Computed values

HSE06 run on carbon, P on a lattice site in a sheet, 1 of 32 replaced (remark: doubtful) finished: calculated max. energy gap near EF = 0.780 eV
PBE+D3(BJ) run on Bi2InSb3Te9 in Cm, sheet, number of layers: 1 finished: average nearest-neighbor distance = 3.009 angstrom, separation of the outermost nuclei along the surface normal = 7.463 angstrom, unit-cell parameter a = 4.274 angstrom, cell length b = 22.17 angstrom
r2SCAN run on Zr4C3N in Pm-3m finished: formation energy = -1.3 eV atom⁻¹
SevenNet-l3i5 (machine-learned potential) run on platinum tetrafluoride in Fdd2 finished: volume per atom = 14 Å^3/atom [experiment: volume 12.71 Å³/atom (293 K, diffraction)]
PBE run on PtSeTe in P3m1 finished: volume per atom = 24 Å^3/atom
LDA run on (10-10) ordered In0.5Al0.5As surface in P-3m1, 10.0 Å thick layer finished: vacuum work function = 5.2 eV
r2SCAN run on (100) ε-Cu3Sn surface in Pmmn, 6.4 Å thick layer finished: DOS near EF (about ±0.2 eV) = 0.374 states/eV per atom
LDA run on ordered Sc0.5In0.5N in P-1, neutral Sc monovacancy (site 2 of 2), pure-element reservoirs, 24-atom supercell (remark: doubtful: it includes the strain energy of another functional's geometry) finished: formation energy E_f = 9.6 eV
HSE06@PBE run on (111) cubic cadmium fluoride surface, 15.6 Å thick layer finished: ionisation energy = 9.9 eV [experiment: CdF2 (Fm-3m): ionisation energy 11.7 eV (photoemission threshold, UPS)]
PBE run on Ca3CO in Pm-3m finished: unit-cell parameter a = 4.528 angstrom, density = 2.651 g/cm^3, average nearest-neighbor distance = 2.452 angstrom, mean interatomic distance between carbon and its 12 nearest neighbouring atoms = 3.202 angstrom
r2SCAN run on (11-20) dibarium nitride surface in R-3m, 5.9 Å thick layer finished: average nearest-neighbor distance = 2.480 angstrom, extent of the slab's atomic coordinates along the surface normal = 4.227 angstrom, shortest interatomic distance d_min = 2.400 angstrom
HSE03 run on As2Se3 in C2/m, sheet, 1 layer finished: ionisation energy = 5.5 eV
PBE run on strontium titanate in R3m finished: orientationally averaged electronic relative permittivity εr,∞ = 5.897, directionally averaged long-wavelength refractive index = 2.428, refractive index difference ne − no = -0.060 [experiment: SrTiO3 (Pm-3m): electronic permittivity 5.8 (powder, infrared reflectivity fit); SrTiO3 (cubic perovskite, Pm-3m): refractive index 2.38 (at 633 nm, 298 K); SrTiO3 (phase not stated): size of the birefringence 0.001 (single crystal, 99% 18O-substituted, ferroelectric, approximate low-temperature maximum, zero field, rotating analyzer)]
LDA run on (001) nickel monosilicide surface in Pmmn, 18.7 Å thick layer (remark: doubtful: it includes the strain energy of another functional's geometry) finished: surface energy = 2.2 J/m^2
MACE-MPA-0 (machine-learned potential) run on SnGeSi10 in Pm finished: volume per atom = 22 Å^3/atom
PBE run on Al3PAs2 in I-4m2, neutral Al on the As site, 30-atom supercell finished: net spin magnetization integrated over the cell = 1.999 Bohr magnetons, maximum spin magnetic moment on a single atom = 0.154 Bohr magnetons